Simulation summary

1. Na3GaCr2O6 (No. 12): r2SCAN+U nearest neighbours (Ga–O) 2.01 Å, nearest neighbours (Cr–O) 2.02 Å, nearest neighbours (Na–O) 2.35 Å
2. Li2GeMoN4 (I-4): r2SCAN shifted to the HSE06 gap refractive index at 589 nm (across c) 2.51, refractive index at 589 nm (along c) 2.60
3. Li4Ni3Mn(PO4)4 (No. 6): r2SCAN+U electrons per atom (filled shells, Ni 3d) 8.2, band centre from the valence band top (filled shells, Ni 3d) -3.41 eV, electrons per atom (filled shells, Mn 3d) 5.2, band centre from the valence band top (filled shells, Mn 3d) -1.98 eV, electrons per atom (filled shells, P 3p) 1.1, band centre from the valence band top (filled shells, P 3p) -6.51 eV
4. Ti6VSb (Amm2): r2SCAN mean Bader charge (Ti) 0.46 e, mean Bader charge (V) -0.96 e, mean Bader charge (Sb) -1.80 e
5. Fr2NaPuI6 (No. 225): HSE06 theoretical least direct gap 3.05 eV
6. SrBSe3 (No. 14): r2SCAN+rVV10 electron mass (along b) 0.29 m_e, electron mass (at 7° from a) 2.3 m_e, electron mass (at 7° from the normal to the ab plane) 7.2 m_e
7. MoPd6Al (No. 123): r2SCAN electrons per atom (filled shells, Mo 4d) 5.0, band centre from the Fermi level (filled shells, Mo 4d) -3.00 eV, electrons per atom (filled shells, Pd 4d) 9.3, band centre from the Fermi level (filled shells, Pd 4d) -3.36 eV, electrons per atom (filled shells, Al 3p) 1.9, band centre from the Fermi level (filled shells, Al 3p) -4.20 eV
8. Hf2TiNi4Ge4 (No. 71): r2SCAN theoretical band gap 0.00 eV
9. Sc2Co (No. 140): r2SCAN permittivity at 633 nm (ε1) -0.50, permittivity at 633 nm (ε2) 21
10. Pd3CuZn4 (No. 123): r2SCAN states at the Fermi level 0.26 per eV per atom
11. Sr2Rh3Sb (P63/mmc): r2SCAN interband ε2 (3 eV) 9.8, interband ε2 (5 eV) 6.0
12. YTaO2(TeO3)2 (No. 64): r2SCAN elastic constant (C44) 50.5 GPa, elastic constant (C55) 44.1 GPa, elastic constant (C66) 31.1 GPa
13. Ni6ZnB3 (No. 36): r2SCAN plasma frequency 2.61 eV, rms Fermi velocity 2.63 ×10⁵ m/s, resistivity times mean free path 20.3 ×10⁻¹⁶ Ω m², lowest plasma frequency 1.94 eV, highest plasma frequency 2.93 eV, resistivity times mean free path along best axis 16.7 ×10⁻¹⁶ Ω m²
14. NaBa4Pu3O12 (No. 12): r2SCAN energy of formation -3.09 eV per atom
15. Rb2SrNpS4 (No. 10): r2SCAN+rVV10 shifted to the HSE06 gap refractive index at long wavelengths 2.07, electronic permittivity 4.28, refractive index at 589 nm 2.17, birefringence at long wavelengths 0.143, birefringence at 589 nm 0.191, onset of direct absorption at 1 per μm 2.67 eV
16. Ca2LaFe3O8 (No. 26): HSE06 theoretical band gap 3.47 eV
17. Ti3MnRh2Ga3 (No. 189): r2SCAN electrons per atom (filled shells, Ti 3d) 2.9, band centre from the Fermi level (filled shells, Ti 3d) -2.12 eV, electrons per atom (filled shells, Mn 3d) 6.0, band centre from the Fermi level (filled shells, Mn 3d) -1.76 eV, electrons per atom (filled shells, Rh 4d) 8.3, band centre from the Fermi level (filled shells, Rh 4d) -3.05 eV
18. Sr4PtAsO (I4mm): r2SCAN+rVV10 electrons per atom (filled shells, O 2p) 5.4, band centre from the Fermi level (filled shells, O 2p) -4.16 eV
19. Ti3IrSe6 (No. 148): r2SCAN elastic constant (C15) -4.1 GPa
20. ErCo2Si2 (No. 139): r2SCAN volume 14.2 Å³ per atom [experiment: volume = 14.56 Å³/atom (295 K, diffraction)]
21. Tl2NiAsF6 (No. 2): r2SCAN+U mean electron mass 4.10 electron masses
22. CaAu4Al3 (No. 123): r2SCAN interband ε2 (3 eV) 6.3, interband ε2 (5 eV) 4.1
23. BaCaAu2Zn2 (No. 164): r2SCAN width of hyperbolic range 0.00 eV, mean interband ε2 from 800 to 2500 nm 28
24. Li3Al2RhO6 (No. 12): r2SCAN energy of formation -2.46 eV per atom
25. CeAg3Br2Cl6 (No. 12): r2SCAN+rVV10 interband ε2 (3 eV) 1.2, interband ε2 (5 eV) 1.6
26. Dy2FeGa8 (No. 123): r2SCAN resistivity times mean free path along worst axis 22.8 ×10⁻¹⁶ Ω m²
27. HfTiMo (Amm2): r2SCAN net moment 0.00 μB per atom
28. YFeO4 (No. 141): r2SCAN+U elastic constant (C11) 217 GPa, elastic constant (C12) 30.0 GPa, elastic constant (C13) 93.6 GPa, elastic constant (C33) 331 GPa, elastic constant (C44) 38.2 GPa, elastic constant (C66) 13.4 GPa
29. Sc3Ti (No. 25): r2SCAN states at the Fermi level per eV per atom of its element (Sc 3d) 0.89, states at the Fermi level per eV per atom of its element (Ti 3d) 0.80
30. Ac3Al2CrO9 (No. 164): r2SCAN+U Curie Weiss temperature -25 K
31. Ho2CoGa8 (No. 123): r2SCAN states at the Fermi level per eV per atom of its element (Ho 5d) 0.35, states at the Fermi level per eV per atom of its element (Co 3d) 0.64, states at the Fermi level per eV per atom of its element (Ga 4s) 0.066, states at the Fermi level per eV per atom of its element (Ga 4p) 0.19
32. Sm2US5 (No. 62): r2SCAN electrons per atom (filled shells, Sm 5d) 1.8, electrons per atom (filled shells, U 6d) 2.4, electrons per atom (filled shells, U 5f) 2.8, band centre from the valence band top (filled shells, U 5f) -1.04 eV, electrons per atom (filled shells, S 3p) 4.6, band centre from the valence band top (filled shells, S 3p) -3.27 eV